Simulation summary

We ran r2SCAN on monoclinic HgNiF4 in P21/c and found that its largest single-site spin moment (m_max) is 1.750 μ_B.
When spinel cobaltosic oxide is calculated with PBE (remark: not the ground state), the largest single-site spin moment (m_max) is 2.264 μ_B. Measurements on it find an ordered moment of 3.02 μB (normal spinel, for Co).
We ran r2SCAN on MnCoAs2O7 in C2 and found that its largest single-site spin moment (m_max) is 4.570 μ_B.
We ran PBE+U on orthorhombic AgFeZn2F7 in Imma and found that its largest single-site spin moment (m_max) is 3.800 μ_B.